DFT results

rev-vdW-DF2 predicts that GeSn2C2 in Imm2 (remark: doubtful: the average over energy may be far from the value at the Fermi level itself, and can even change the other way) has a density of states within about 0.2 eV of the Fermi level of 0.305 states/eV per atom.

PBE gives Fe4Ni in Fmmm a density of states within about 0.2 eV of the Fermi level of 1.043 states/eV per atom, a spin polarisation near the Fermi level of 4.04 % and a largest spin moment on one atom of 2.427 μB.

PBEsol gives CaCu2Si2 in I4/mmm (at 2 GPa) a density of states within about 0.2 eV of the Fermi level of 0.300 states/eV per atom.

PBEsol gives Hf3MoN2 in Amm2 a density of states within about 0.2 eV of the Fermi level of 0.472 states/eV per atom.

r²SCAN gives AuPd3Sn4 in C2/m a density of states within about 0.2 eV of the Fermi level of 0.419 states/eV per atom.

PBEsol gives IrCoAl2 in Fm-3m (+2% uniaxial strain along [111], other dimensions held) a density of states within about 0.2 eV of the Fermi level of 0.400 states/eV per atom, a mean Fermi velocity of 3.545 10⁵ m/s, an energy relative to the unstrained cell of 5.800 meV/atom and a uniaxial stress, positive in tension of 7.298 GPa.

LDA (VWN) gives 211 MAX phase Nb2AlC a density of states within about 0.2 eV of the Fermi level of 0.406 states/eV per atom.

PBE predicts that ordered V3Ge0.5Si0.5 in Pm-3 has a density of states within about 0.2 eV of the Fermi level of 1.433 states/eV per atom.

PBE+D3(BJ) gives AgHP2O6 in R32 (remark: doubtful) a density of states within about 0.2 eV of the Fermi level of 0.123 states/eV per atom.

TPSS predicts that LiFeP in P4/nmm has a density of states within about 0.2 eV of the Fermi level of 0.512 states/eV per atom.

PBEsol gives Ag in Im-3m a density of states within about 0.2 eV of the Fermi level of 0.278 states/eV per atom, a mean Fermi velocity of 13.74 10⁵ m/s, an elastic constant C11 of 109.7 GPa, an elastic constant C12 of 120.3 GPa and an elastic constant C44 of 70.63 GPa.

WC+SOC predicts that NbMoCN in P3m1 has a density of states within about 0.2 eV of the Fermi level of 0.189 states/eV per atom and a mean Fermi velocity of 3.544 10⁵ m/s.

PBEsol gives V2Ir3Cu3 in P-4m2 a density of states within about 0.2 eV of the Fermi level of 0.923 states/eV per atom, a spin polarisation near the Fermi level of 35.49 % and a largest spin moment on one atom of 0.806 μB.

PBE gives Cu2InSn in P4/mmm (remark: doubtful) a density of states within about 0.2 eV of the Fermi level of 0.373 states/eV per atom.

PBEsol gives HfV2N3 in I4/mmm (on the lattice of HfTi2N3) a density of states within about 0.2 eV of the Fermi level of 0.639 states/eV per atom.

LDA predicts that SnZnSe2 in P-6m2 (on the lattice of SnZnS2) has a density of states within about 0.2 eV of the Fermi level of 0.311 states/eV per atom.

PBEsol gives FeO in Fm-3m (-1% biaxial strain in the (001) plane) (remark: doubtful) a density of states within about 0.2 eV of the Fermi level of 0.668 states/eV per atom.

PBEsol gives L12 Fe3Pt (+2% biaxial strain in the (001) plane) a density of states within about 0.2 eV of the Fermi level of 1.058 states/eV per atom, a mean Fermi velocity of 2.899 10⁵ m/s, a spin polarisation near the Fermi level of -62.19 % and a largest spin moment on one atom of 2.692 μB. Measurements on unstrained Fe3Pt (ordered fcc, Pm-3m) find an ordered moment of 2.7 μB (for Fe).

PBE predicts that MnNiAgCd in P4mm has a density of states within about 0.2 eV of the Fermi level of 0.609 states/eV per atom, a mean Fermi velocity of 4.020 10⁵ m/s, a spin polarisation near the Fermi level of -29.06 % and a largest spin moment on one atom of 3.722 μB.

LDA gives Ge4C in Imma a density of states within about 0.2 eV of the Fermi level of 0.179 states/eV per atom.

PW91 gives Zr2N in P4_2/mnm a density of states within about 0.2 eV of the Fermi level of 0.516 states/eV per atom.

rev-vdW-DF2 predicts that FeSe in P4/nmm (remark: doubtful) has a density of states within about 0.2 eV of the Fermi level of 0.754 states/eV per atom, a mean Fermi velocity of 2.443 10⁵ m/s, a Drude plasma energy (mean over directions) of 2.813 eV, a Drude plasma energy (in the basal plane) of 3.402 eV, a Drude plasma energy (along c) of 0.772 eV and a resistivity times mean free path, ρλ (mean over directions) of 17.53 10⁻¹⁶ Ω m². When FeSe (P4/nmm) is measured, the plasma energy is 1.36 eV (roughly, in the basal plane, from two Drude terms together, at 8 and 300 K, by infrared and optical reflectance, on a film) and the plasma energy is 1.36 eV (film, in the basal plane, 300 K, infrared conductivity).

r²SCAN predicts that Cd3P2 in Pn-3m (remark: doubtful) has a density of states within about 0.2 eV of the Fermi level of 0.050 states/eV per atom.

PBE gives CaTiAsBr in Pmm2 (on the lattice of CaTiAsI) (remark: doubtful) a density of states within about 0.2 eV of the Fermi level of 0.325 states/eV per atom and a spin polarisation near the Fermi level of 96.73 %.

PBEsol predicts that Zr3CN in R-3 (+0.8% uniaxial strain along [0001]) has a density of states within about 0.2 eV of the Fermi level of 0.720 states/eV per atom, an energy relative to the unstrained cell of 0.817 meV/atom and a uniaxial stress, positive in tension of 2.287 GPa.

PBEsol predicts that ordered Hf0.8Zr0.2C in R-3m (+2% biaxial strain in the (0001) plane) has a density of states within about 0.2 eV of the Fermi level of 0.147 states/eV per atom.

PBEsol gives Nb4CN3 in Imm2 (+3.6% uniaxial strain along [010]) a density of states within about 0.2 eV of the Fermi level of 0.406 states/eV per atom, an energy relative to the unstrained cell of 31.04 meV/atom and a uniaxial stress, positive in tension of 25.23 GPa.

PBE predicts that rock-salt HfN in Fm-3m has a density of states within about 0.2 eV of the Fermi level of 0.311 states/eV per atom, a mean Fermi velocity of 10.71 10⁵ m/s, a shear modulus (Hill average) of 155.9 GPa, a Young's modulus (Hill average) of 392.6 GPa, an elastic constant C11 of 590.5 GPa and an elastic constant C12 of 112.6 GPa. When it is measured, the shear modulus is 141 GPa (isotropic average), the Young's modulus is 498 GPa (rock salt, orientation average from single-crystal elastic constants), the C11 is 679 GPa (rock salt) and the C12 is 119 GPa (rock salt).

TPSS predicts that Mn6Hg2CN in P4/mmm has a density of states within about 0.2 eV of the Fermi level of 0.568 states/eV per atom, a spin polarisation near the Fermi level of -40.65 % and a largest spin moment on one atom of 3.252 μB.

LDA predicts that Ti4CN3 in Pmmm (-2% biaxial strain in the (010) plane) has a density of states within about 0.2 eV of the Fermi level of 0.365 states/eV per atom, an energy relative to the unstrained cell of 17.61 meV/atom and a mean in-plane stress, positive in tension of -15.63 GPa.

PBEsol predicts that Tl2PBr in P4/mmm has a density of states within about 0.2 eV of the Fermi level of 0.420 states/eV per atom and a mean Fermi velocity of 6.405 10⁵ m/s.

PBEsol predicts that HfTaNbSi6 in P2 has a density of states within about 0.2 eV of the Fermi level of 0.220 states/eV per atom.